{"compound": "1T-hafnium(IV) selenide", "space_group": "P-3m1", "system": "applied [11-20]–[0001] shear of +2.4%", "method": "r²SCAN+rVV10", "calculated smallest direct gap [eV]": 1.648, "measured": "unstrained HfSe2 (1T, P-3m1): smallest direct gap = 2.02 eV (reflectivity)"}